First-principles data

compound, symmetry, theory, result, experiment
triclinic KNp6O18, "P1, triclinic", r2SCAN+U, "electrons per atom (filled shells, O 2p) 4.4; band centre from the valence band top (filled shells, O 2p) -2.82 eV", -
orthorhombic Ca3Ni, "Pnma, orthorhombic", r2SCAN, computed band gap 0.0 eV, -
monoclinic C6H6ClNO2, "P2_1/c, monoclinic", r2SCAN+rVV10, volume 10 Å³/atom, "volume 11.17 Å³/atom (298 K, diffraction)"
orthorhombic Ge8Na15PSn, "Cmcm, orthorhombic", r2SCAN, "electrons per atom (filled shells, Ge 4p) 3.0; electrons per atom (filled shells, P 3p) 4.8; band centre from the valence band top (filled shells, P 3p) -1.68 eV", -
orthorhombic In3Mg8Sn2, "Cmmm, orthorhombic", r2SCAN, formation energy -0.1 eV/atom, -
orthorhombic AuS3SrY, "Cmcm, orthorhombic", r2SCAN, electron density of states mass 0.77 m_e; effective density of conduction states at 300 K 1.7e+19 per cm³; distance to the next conduction band 0.12 eV; hole mass 1.0 m_e; hole density of states mass 1.2 m_e; effective density of valence states at 300 K 3.3e+19 per cm³, -
tetragonal In7LaPt2, "I4/mmm, tetragonal", r2SCAN, states at the Fermi level per eV per atom of its element (La 5d) 0.52; states at the Fermi level per eV per atom of its element (La 4f) 0.10; states at the Fermi level per eV per atom of its element (Pt 5d) 0.15; states at the Fermi level per eV per atom of its element (In 5s) 0.045; states at the Fermi level per eV per atom of its element (In 5p) 0.24, -
orthorhombic AuGeTe, "Pca2_1, orthorhombic", r2SCAN, width of hyperbolic range 0.00 eV; mean interband ε2 from 800 to 2500 nm 31, -